DFT results

| crystal | space group | system | theory | remark | result | measured |
|---|---|---|---|---|---|---|
| Cu2InAlSeS3 | P1 | - | HISS | - | hole effective mass (harmonic mean over directions) 0.580 m0; Voigt–Reuss–Hill shear modulus 31.64 GPa; modulus of elasticity (Hill average) 83.09 GPa; maximum zone-centre phonon frequency ω_max of the modelled cell 437.9 1/cm; energy of mixing ΔE_mix (reference states: Cu2InAlS4 and Cu2InAlSe4, both in space group I-4) 4.709 meV/atom; Poisson's ratio νH in the Hill approximation 0.313 | - |
| InAl2N3 | P3m1, No. 156 | under biaxial strain of +2.25% in the (10-10) plane, other dimensions fixed | DFT-PBEsol | - | lowest ω_opt(Γ) (< 0 if imaginary) 61.49 1/cm | - |
| B3PAsSb | P3m1, No. 156 | (0001) in-plane biaxial strain of -1.5% | MS-B86bl | - | theoretical min. direct gap 1.914 eV | - |
| MnNi4Ga3 | R-3m, No. 166 | - | DFT-PBEsol | - | E_f -0.35 eV atom⁻¹ | - |
| RbCsMgBrCl3 | I4mm, No. 107 | (001) in-plane biaxial strain of +2% | DFT-HSE06 | - | lattice parameter a 5.189 angstrom; c lattice constant 17.10 angstrom; theoretical density 3.093 g cm⁻³; average nearest-neighbor distance 2.826 angstrom; smallest first-neighbour distance of magnesium 2.449 angstrom; longest Mg bond length in the first coordination shell 2.670 angstrom | - |
| Cu2TeI5Br | P1, No. 1 | - | rVV10 | - | E_f -0.47 eV atom⁻¹ | - |
| In5Sb3Te3 | Pmm2, No. 25 | - | DFT-PBEsol | - | Voigt–Reuss–Hill shear modulus 13.40 GPa; modulus of elasticity (Hill average) 34.43 GPa; Poisson's ratio νH in the Hill approximation 0.285; polycrystalline P-wave velocity 2.816 km/s; transverse acoustic velocity vT in polycrystalline form 1.544 km/s; elastic-constant Debye temperature TD 155.9 K | - |
| MoTaC2 | P6_3/mmc, No. 194 | using the MoVC2 cell parameters | DFT-PBEsol | - | electronic density of states near the Fermi level (within about 0.2 eV) 0.432 states/eV per atom | - |
| rhombohedral Se | R-3, No. 148 | - | rVV10 | - | lowest ω_opt(Γ) (< 0 if imaginary) 79.86 1/cm | - |
| LiFePb2O6 | R3, No. 146 | - | DFT-HSE06 | - | net magnetization 0.50 μB per atom | - |
| Mg2CoSn | P6_3/mmc, No. 194 | [11-20] axis strained by +2%, remaining dimensions unchanged | DFT-HSE06 | without LO-TO splitting | highest phonon wavenumber at q = 0 (without LO–TO splitting) 287 1/cm | - |
| Mg4Bi6O13 | Amm2 | - | DFT-r2SCAN | doubtful | hole effective mass (harmonic mean over directions) 2.212 m0 | - |
| YPd | Cmcm, No. 63 | - | MACE-MPA-0 (machine-learned potential) | without LO-TO splitting | highest phonon wavenumber at q = 0 (without LO–TO splitting) 144 1/cm | - |
| W4Ru3 | R3m, No. 160 | using the W4Mo3 cell parameters | r²SCAN+D3(BJ)-ATM+SOC | - | electronic density of states near the Fermi level (within about 0.2 eV) 0.848 states/eV per atom | - |
| LaTlO3 | P6_3/mmc, No. 194 | - | SevenNet-0 (machine-learned potential) | - | lowest ω_opt(Γ) (< 0 if imaginary) 40.78 1/cm | - |
| Ba2MnTeO6 | Fm-3m, No. 225 | - | rVV10+SOC | not the ground state | net magnetization 0.50 μB per atom | - |
| LiIO3 | Pmn21 | - | DFT (LDA) | - | electron effective mass m* 0.64 m0 | - |
| RuS2 | P4_2/mnm, No. 136 | - | HSE12s | without LO-TO splitting | highest phonon wavenumber at q = 0 (without LO–TO splitting) 494 1/cm | - |
| ScHfSnN | P6_3mc, No. 186 | - | DFT-r2SCAN | - | volume 16.7 Å^3/atom | - |
| CdHg2ZnTe4 | Pmm2, No. 25 | - | DFT-HSE06 | - | E_f -0.44 eV atom⁻¹ | - |
| scheelite-type ScVO4 | I4_1/a, No. 88 | - | DD-r²SCANH | - | theoretical band-gap energy 4.38 eV | ScVO4 (I41/amd): optical gap = 3.49 eV (77 K, lowest band of the luminescence excitation spectrum) |
| ZnBiO2I | I4mm, No. 107 | - | r²SCAN+D4 | - | volume 19.4 Å^3/atom | - |
| InTaO4 | Cmmm | on the lattice of GaTaO4 | HISS | - | lowest ω_opt(Γ) (< 0 if imaginary) -137.7 1/cm | - |
| LaFeF6 | Fm-3m, No. 225 | (110) in-plane biaxial strain of -1.6% | PET-OMat-S (machine-learned potential) | - | volume 19.4 Å^3/atom | - |
| Ag4S3O3 | P1, No. 1 | (100) in-plane biaxial strain of -1% | DFT-r2SCAN | - | volume 16.8 Å^3/atom | - |
| Cu2Al2Te3Se | C2, No. 5 | - | SOGGA | - | E_f -0.30 eV atom⁻¹ | - |
| chlorargyrite (AgCl) | - | +1.6% [111] uniaxial strain | rSCAN | - | theoretical min. direct gap 3.450 eV | unstrained AgCl (Fm-3m): smallest direct gap = 5.15 eV (single crystal, direct transition at zone centre) |
| NiGaAs | P4/nmm, No. 129 | - | DFT-HSE06 | - | theoretical band-gap energy 0.00 eV | - |
| Pd3PtSi8 | Pm-3m | - | MS-B86bl | - | volume 16.0 Å^3/atom | - |
| Li2InGaSe4 | I-4, No. 82 | P = 3 GPa | DFT-PBEsol | - | volume 22.7 Å^3/atom | - |
| RbIrS2 | P-3m1 | - | r²SCAN+SOC | - | theoretical min. direct gap 1.666 eV | - |
| PbSn5Se6 | C2/m, No. 12 | - | MACE-MPA-0 (machine-learned potential) | without LO-TO splitting | highest phonon wavenumber at q = 0 (without LO–TO splitting) 140 1/cm | - |